tetragonal Cd₂ZnTe₃ (space group #119), -3% [001] uniaxial strain, lateral dimensions fixed
functional: GGA-PBEsol
hole mass (harmonic mean over directions): 0.166 m_e
energy relative to the unstrained cell: 5.949 meV/atom
uniaxial stress, positive in tension: -1.833 GPa

monoclinic GeSi₂O₆ (space group #5), (001) biaxial strain, ε = +1.2%
functional: GGA-PBEsol
energy relative to the unstrained cell: 0.806 meV/atom
mean in-plane stress, positive in tension: 0.839 GPa

WS₂, freestanding sheet
functional: GGA-PBE
mean electron effective mass: 0.31 m_e

hexagonal AgSn (space group #187)
functional: GGA-PBEsol
density of states within about 0.2 eV of the Fermi level: 0.340 states/eV per atom
mean Fermi velocity: 11.82 10⁵ m/s

monoclinic Sb₂Se₃ (space group #15), under 2 GPa
functional: HSE06
calculated band gap: 0.5 eV
observed: Sb2Se3 (phase not stated) at ambient pressure: band gap 1.2 eV (direct, approximate value)

monoclinic Cu₄In₃AlO₈ (space group #12), (001) biaxial strain, ε = +0.75%
functional: vdW-DF-cx
remark: doubtful
hole mass (harmonic mean over directions): 3.986 m_e

CoInMnO4 (space group C2/c)
functional: r²SCAN
largest spin moment on one atom: 3.810 μB

half-Heusler LuNiSb, (111) biaxial strain, ε = +1.2%
functional: GGA-PBEsol
remark: without LO-TO splitting
highest zone-center phonon frequency: 198 cm-1

V₂AlC MAX phase (space group #194)
functional: revTPSS
density of states within about 0.2 eV of the Fermi level: 0.550 states/eV per atom

monoclinic CrSn₉O₂₀ (space group #12)
functional: PBE+U
volume: 12 Å³/atom

trigonal ZrTiCr₄ (space group #164)
functional: GGA-PBE
net magnetic moment: 0.0 μB/atom

orthorhombic Hf₂ZrTiN₄ (space group #65), under 8 GPa
functional: GGA-PBE
volume: 11 Å³/atom

rutile VO2 (space group P42/mnm)
functional: WC
net magnetic moment: 0.3 μB/atom

tetragonal ZrTiSe₄ (space group #119)
functional: r²SCAN
density of states within about 0.2 eV of the Fermi level: 0.159 states/eV per atom

rhombohedral In₂NAs (space group #160)
functional: PET-MAD-S 1.6 (machine-learned potential)
remark: without LO-TO splitting
highest zone-center phonon frequency: 501 cm-1

Pt3S2Se4 (space group P-3m1)
functional: PBE+D3(BJ)
remark: doubtful
density of states within about 0.2 eV of the Fermi level: 0.190 states/eV per atom

tetragonal LaOCl (space group P4/nmm)
functional: GGA-PBE
volume: 20 Å³/atom
observed: volume 19.47 Å³/atom (293 K, diffraction)

monoclinic SnGeTe₂ (space group #8), (001) biaxial strain, ε = +2.25%
functional: GGA-PBEsol
longest distance from Te to its first shell of neighbours: 3.294 Å

rhombohedral PtCoSi₄ (space group #166)
functional: PET-OMat-S (machine-learned potential)
elastic constant C44: 47.01 GPa
Poisson's ratio (Hill average): 0.367
longitudinal speed of sound in a polycrystal: 5.686 km/s
transverse speed of sound in a polycrystal: 2.603 km/s
elastic Debye temperature: 358.4 K

SnSb₂Te₄, freestanding sheet
functional: GGA-PBEsol
ionization energy: 4.9 eV

hexagonal Ga₂TeSe (space group #187), under 4 GPa
functional: r2SCAN+D3(BJ)
lowest optical phonon at the zone centre (negative if imaginary): 32.40 cm⁻¹

In6As5N (space group P31m), +1.2% biaxial strain in the (0001) plane
functional: r²SCAN
strain normal to the (0001) plane: -0.632 %

GdYN2 (space group P-6m2), at 10 GPa
functional: PET-OMat-S (machine-learned potential)
volume: 16 Å³/atom

tetragonal La₂MnVO₆ (space group #123)
functional: vdW-DF-cx
remark: doubtful: it includes the strain energy of another functional's geometry
formation energy: -3.0 eV/atom

PbAl2Te4 (space group I422)
functional: GGA-PBE
mean electron effective mass: 0.16 m_e

tetragonal Ge₉Si (space group #119), (001) biaxial strain, ε = +2.4%
functional: Tersoff (force field)
volume: 23 Å³/atom

trigonal RhCo (space group #156)
functional: GGA-PBEsol
remark: without LO-TO splitting
highest zone-center phonon frequency: 295 cm-1

orthorhombic SbB₇P₈ (space group #25)
functional: PBE+D3
density of states within about 0.4 eV of the Fermi level: 0.235 states/eV per atom

orthorhombic CaPbSn₂O₆ (space group #38), under 2 GPa
functional: GGA-PBE
calculated band gap: 1.6 eV

tetragonal Zn₅S₂Se₃ (space group #119), (100) in-plane biaxial strain of +1.5%, no out-of-plane cell relaxation
functional: GGA-PBE
hole mass (harmonic mean over directions): 0.264 m_e
energy relative to the unstrained cell: 4.002 meV/atom
mean in-plane stress, positive in tension: 2.060 GPa

wurtzite InSb
functional: PBE+D3(BJ)
bulk modulus: 42 GPa
observed: InSb (phase not stated): bulk modulus 46.9 GPa (298 K, cubic, from single-crystal elastic constants)

ZnPb₂O₃, freestanding sheet
functional: HSE06
ionization energy: 5.0 eV